Computed values

Be2HgS4Zn (P-42m)
functional: r²SCAN
theoretical band gap: 2.30 eV

AgIn2PSe2 (I-4m2), (001) biaxial strain, ε = -0.5%
functional: HSE
theoretical band gap: 0.87 eV

B2CaO6Si (R-3), +2% biaxial (11-20) strain at constant perpendicular cell length
functional: RS-DDH
theoretical band gap: 9.32 eV

As2In5P3 (R3m)
functional: MN15-L
theoretical band gap: 0.73 eV
expt.: As2In5P3 (alloy, F-43m): band gap = 0.93 eV (film, 4 K, photoluminescence)

AlMn (Pm-3m), (110) biaxial strain, ε = -0.8%
functional: GGA-PBEsol
theoretical band gap: 0.00 eV

monoclinic Ba2BiO6Ta
functional: SCAN
theoretical band gap: 2.76 eV
expt.: Ba2BiO6Ta (R-3): band gap = 3.2 eV (film, 40 nm, optical absorption)

Au2GaInO4 (Pnnm)
functional: HSE
theoretical band gap: 1.07 eV

BaBiO6P (P312)
functional: DD-RSH-CAM
theoretical band gap: 4.32 eV

CdZn3Se4 (Pm), on the lattice of MgZn3Se4
functional: WC
theoretical band gap: 0.89 eV
expt.: CdZn3Se4 (alloy, F-43m): band gap = 2.46 eV (film, 15 K, photoluminescence)

F4La2S2Sr (I4/mmm), (001) biaxial strain, ε = -1%
functional: evGW@r2SCAN
theoretical band gap: 4.26 eV

BCuO2 (I-42d)
functional: GGA-PBEsol
theoretical band gap: 0.78 eV

Mo4RhRuW2 (Pmmm)
functional: optPBE-vdW
theoretical band gap: 0.00 eV